Simulation summary

Calculations on AsSb [R3m] with PBE+D3+SOC yield a volume of 25.9 Å³ per atom. As measured, AsSb (R-3m) has a volume of 25.35 Å³/atom (diffraction).
Calculations on Sb2S3 [Pnma] (+1.5% uniaxial strain along [010]) with PBE+D3(BJ) yield a volume of 23.6 Å³ per atom. In the lab, unstrained Sb2S3 (Pnma) shows a volume of 24.38 Å³/atom (293 K, diffraction).
With PBEsol, we obtain for B2AsSb [P3m1] (-1.6% biaxial strain in the (0001) plane) an energy relative to the unstrained cell of 8.310 meV/atom and a mean in-plane stress, positive in tension of -5.400 GPa.
Calculations on K2Au2Zr2PN3 [Fmm2] with PBEsol yield a density of 5.076 g/cm³, a mean distance to the nearest neighbour of 2.197 Å, a lattice constant a of 7.037 Å, a lattice constant b of 8.441 Å, a lattice constant c of 16.03 Å and a mean distance from the K site to its 2 nearest neighbours of 2.694 Å.
Calculations on Ti3VO8 [P-4m2, #115] (external pressure of 7.5 GPa) with LAK yield a net magnetic moment of 0.08 μB per atom.
With PBE+D3(BJ), we obtain for W2Mo2S7Se [Pm, #6] a calculated band gap of 0.78 eV.
With HSE06, we obtain for B2AlN3 [P3m1, #156] a calculated band gap of 4.43 eV.
With B3LYP, we obtain for zinc-blende SiC (under +3.6% shear between [001] and [110]) (remark: doubtful: it includes the strain energy of another functional's geometry) an energy relative to the unstrained cell of 10.84 meV/atom.
Calculations on alpha-CaF2 with WC yield a lowest optical phonon at the zone centre (negative if imaginary) of 249.6 cm⁻¹.
With r2SCAN, we obtain for Ta3Zr3Sb2 [Pmm2, #25] a density of states within about 0.2 eV of the Fermi level of 1.063 states/eV per atom.
Calculations on SrPbAsBr [Pmm2, #25] with HSE06@PBE yield a calculated smallest direct gap of 1.620 eV.
With SCAN, we obtain for CuSn2SbF8 [P4mm, #99] a calculated band gap of 1.92 eV.
Calculations on Mo3CrN4 [P-6m2] (-0.8% biaxial strain in the (0001) plane) with PBEsol yield a lattice constant a of 2.767 Å, a lattice constant c of 11.12 Å, a density of 8.914 g/cm³, a mean distance to the nearest neighbour of 2.090 Å, a shortest distance from N to its first shell of neighbours of 2.026 Å and a longest distance from N to its first shell of neighbours of 2.186 Å.
Calculations on GaAlP2 [P-4m2] with GFN1-xTB (tight binding) yield a volume of 21.9 Å³ per atom.
Calculations on hexagonal YAlO3 [P63/mmc] with PBE (remark: doubtful: it includes the strain energy of another functional's geometry) yield a formation energy of -3.22 eV per atom. When YAlO3 (perovskite, Pnma) is measured, the formation enthalpy is -1813.4 kJ/mol (298 K).
Calculations on Ba3Cd2As4 [C2/m, #12] (uniaxially strained by -3.6% along [010]) with PBE yield a longest distance from Cd to its first shell of neighbours of 2.876 Å and a mean transverse strain of 1.081 %.